With PBEsol, we obtain for a (11$\bar{2}$0)-oriented film of tantalum diboride (TaB$_2$) (roughly 9 Å in thickness, outermost Ta sites occupied by Nb) a density of states within about 0.2 eV of the Fermi energy of 0.303 states/eV per atom.
With r2SCAN+rVV10, we obtain for Ga6Te4SeS (Cm) a theoretical band gap E$_g$ of 1.22 eV.
Calculations on a (100) slab of Fe$_2$Ni$_3$ (C2/m) (t$_{film}$ = 3.6 Å) with PBEsol yield a work function Φ of 4.27 eV.
With MACE-MPA-0 (machine-learned potential), we obtain for Mg$_2$LaNi (Cmcm) (remark: doubtful: it relaxed to a cell whose proportions differ from the given one's by over 8%) a mean atomic volume of 22.6 Å^3/atom. In the lab, it shows a volume of 22.75 Å³/atom (diffraction).
With HSE06@PBE, we obtain for a (100) slab of zirconium diselenide (ZrSe$_2$) (Pca2$_1$) (t$_{film}$ = 10.0 Å) a theoretical direct band gap of 1.861 eV. When bulk ZrSe2 (P-3m1) is measured, the smallest direct gap is 1.61 eV.
With r2SCAN, we obtain for neutral Al$_{Nb}$ in NbWAl$_6$ (Cmmm) (32-atom supercell, referenced to the pure elements) a defect formation enthalpy ΔH$_f$ of 2.69 eV.
With PBE, we obtain for TiSi2-type RuAl$_2$ a theoretical occupied-unoccupied gap of 0.090 eV.
Calculations on BiSb$_3$Se$_2$S$_4$ (Pm) with PBE (remark: doubtful: it includes the strain energy of another functional's geometry) yield an E$_f$ of -0.26 eV/atom.